Simulation summary

Formula, Symmetry, System, experiment, Theory, Remark, Result
Zr5CN4, R-3m, -, -, PET-OMat-S (machine-learned potential), -, formation energy -1.66 eV/atom
KRbCd2F6, Fm-3m, on the lattice of KRbMn2F6, -, PBE, doubtful, calculated band gap 3.14 eV
ScSbS3, -, two-dimensional crystal, -, PBE, -, calculated band gap 1.42 eV
cubic ordered Ba0.5Sr0.5TiO3, Fm-3m, "ε_biax = +2.4% in the (001) plane, all other strains zero", -, PBE, doubtful, hole mass (harmonic mean over directions) 1.212 m_e
Ba2ZrTiO6, P4/mmm, -, -, PBE, -, lattice constant a 5.823 Å; lattice constant c 4.154 Å; density 6.009 g/cm³; mean distance to the nearest neighbour 2.203 Å; shortest distance from Ba to its first shell of neighbours 2.911 Å; longest distance from Ba to its first shell of neighbours 2.925 Å
RbAu4In2, I4/mcm, -, -, PBE, -, density of states within about 0.4 eV of the Fermi level 0.363 states/eV per atom
La2MoN2O2, P-6m2, at 20 GPa, -, PBEsol, doubtful, magnetic moment 0.14 μB/atom
tetragonal Li2NiH4, I4/mmm, -, -, MACE-MPA-0+D3(BJ) (machine-learned potential), -, volume 7.8 Å³/atom
hexagonal YVSi3, P63/mmc, -, -, PBE, -, formation energy -0.54 eV/atom
CrNO4, Cmcm, -, -, PBEsol, -, magnetic moment 0.17 μB/atom
tetragonal GdAgOSe, I41md, -, -, MACE-MPA-0+D3(BJ) (machine-learned potential), -, volume 19.2 Å³/atom
trigonal SnBi4Te7, P-3m1, -, -, HSE06@PBE, "doubtful: the step to a band edge, which was taken from another method's bands, may not hold here", calculated band gap 0.56 eV
TaSiC2, P63mc, -, -, r2SCAN, -, density of states within about 0.2 eV of the Fermi level 0.342 states/eV per atom
cubic Cs2PtAuO6, Fm-3m, at 5 GPa, -, PBE, -, calculated band gap 0.00 eV
eskolaite (chromium(III) oxide), -, "ε_biax = +1% in the (0001) plane, all other strains zero", "unstrained Cr2O3 (corundum, R-3c): ordered moment 2.76 μB (for Cr, extrapolated to 0 K)", LAK, -, largest spin moment on one atom 2.786 μB
cubic CaMg3, Fm-3m, -, -, r2SCAN, -, density of states within about 0.2 eV of the Fermi level 0.494 states/eV per atom; mean Fermi velocity 6.832 10⁵ m/s
trigonal YLuO3, P3m1, "ε_biax = +3% in the (0001) plane, all other strains zero", -, HSE06@PBE, -, calculated band gap 5.41 eV
ordered MoS1.5Se0.5, -, "two-dimensional crystal, uniaxial ε = +0.75% along the shortest lattice translation", -, HSE06@PBE, -, calculated band gap 2.10 eV
tetragonal niobium diarsenide (NbAs2), I4/mmm, -, -, vdW-DF, -, density of states within about 0.2 eV of the Fermi level 0.567 states/eV per atom; mean Fermi velocity 7.422 10⁵ m/s
trigonal V2Pt3SSe9, P3m1, -, -, optB88-vdW, -, density of states within about 0.4 eV of the Fermi level 0.480 states/eV per atom; spin polarisation near the Fermi level 65.69 %; largest spin moment on one atom 1.566 μB
monoclinic GeBiInTe4, P2, -, -, r2SCAN, -, calculated band gap 0.00 eV
TlIn3SbBi3, Amm2, +1.5% biaxial strain in the (001) plane, -, PBE, doubtful, density of states within about 0.2 eV of the Fermi level 0.372 states/eV per atom
α-cesium lead triiodide, -, -, "CsPbI3 (Pnma): volume 44.39 Å³/atom (293 K, diffraction)", r2SCAN+D3(BJ), -, volume 49.9 Å³/atom
orthorhombic MgPb2S2Se, Imm2, "biaxial ε∥ = +1.5%, (100) plane", -, PBEsol, -, calculated band gap 0.61 eV
MgPt3N3F3, Pm, "-3% biaxial strain in the (001) plane, other dimensions held", -, LDA, -, "density of states within about 0.2 eV of the Fermi level 0.302 states/eV per atom; energy relative to the unstrained cell 31.99 meV/atom; mean in-plane stress, positive in tension -12.65 GPa"
Hg2Zn3SeTe4, Imm2, "+3% biaxial strain in the (001) plane, other dimensions held", -, LDA, -, mean distance to the nearest neighbour 2.668 Å; shortest distance from Zn to its first shell of neighbours 2.535 Å; longest distance from Zn to its first shell of neighbours 2.669 Å
hexagonal molybdenum phosphide (MoP), P63/mmc, NiAs-type before relaxation, -, PET-MAD-S 1.6 (machine-learned potential), -, formation energy -0.66 eV/atom
monoclinic W2MoS3Se3, Cm, "ε_biax = +1.5% in the (001) plane, all other strains zero", -, optB88-vdW, -, "energy relative to the unstrained cell 6.814 meV/atom; mean in-plane stress, positive in tension 3.535 GPa"
tetragonal Sr2SnNbO6, P4/mmm, -, -, r2SCAN+rVV10, -, volume 13.3 Å³/atom
monoclinic lithium iron(III) pyrophosphate (LiFeP2O7), P21, "biaxial ε∥ = +1.5%, (001) plane", "LiFeP2O7 (P21): a = 4.809, b = 8.057, c = 6.928 Å (neutron powder diffraction, on the paper's own axes)", PBEsol, -, lattice constant a 4.933 Å; lattice constant b 8.235 Å; lattice constant c 6.921 Å; density 2.955 g/cm³; mean distance to the nearest neighbour 1.609 Å; shortest distance from O to its first shell of neighbours 1.518 Å
monoclinic CSi11, Cm, -, -, PBEsol, -, density of states within about 0.4 eV of the Fermi level 0.092 states/eV per atom
rhombohedral IrCo, R-3m, "biaxial ε∥ = -1.6%, (11-20) plane", -, PBEsol, -, calculated band gap 0.00 eV